Computed values

Formula & Space group & System & Method & Remark & Result & expt. \\
\hline
berlinite aluminum orthophosphate & - & - & DFT-LDA & doubtful & directionally averaged hole effective mass (harmonic mean) 3.724 mₑ & - \\
YGa$_3$ & Pm$\bar{3}$m, cubic & at the lattice parameters of YAl$_3$ & DFT (r2SCAN) & - & stiffness matrix element C44 41.85 GPa; ν$_H$ 0.258; longitudinal wave speed c$_L$ in a polycrystal 4.497 km/s; S-wave velocity of the polycrystalline material 2.570 km/s; θ$_D$ from the mean sound velocity 318.0 K & - \\
MnFe$_2$Si & Fm$\bar{3}$m, cubic & ε_[111] = -1%, uniaxial & PET-OMat-S (machine-learned potential) & - & mean atomic volume 10.8 Å^3/atom & unstrained MnFe2Si (Fm-3m): volume = 10.92 Å³/atom (diffraction) \\
BiScSeTe2 & - & sheet, +4.8% uniaxial strain along a shortest lattice vector & DFT (PBE) & - & ionization potential (IP) 5.50 eV & - \\
distrontium rhodate & I4/mmm, tetragonal & P = 9 GPa & DFT (PBE) & - & volumetric strain -6.039 % & - \\
ScIn$_2$AlN$_4$ & Cmmm, orthorhombic & - & PET-OMAD-S (machine-learned potential) & - & Voigt–Reuss–Hill shear modulus 108.2 GPa; polycrystalline Young's modulus (Hill) 274.7 GPa; ν$_H$ 0.270; longitudinal wave speed c$_L$ in a polycrystal 7.209 km/s; S-wave velocity of the polycrystalline material 4.047 km/s; θ$_D$ from the mean sound velocity 598.5 K & - \\
Tl$_8$C$_4$Te$_2$SeS & R3m, rhombohedral & (11$\bar{2}$0)-plane biaxial strain: +1% & DFT (PBEsol) & - & E(ε) − E(0) 1.149 meV atom⁻¹; mean in-plane stress σ$_∥$ (positive = tensile) 0.754 GPa & - \\
bismuthyl bromide & Pnma, orthorhombic & - & rVV10 & - & calculated band gap 2.56 eV & BiOBr (P4/nmm): optical gap = 2.63 eV (powder, undoped solvothermal microspheres) \\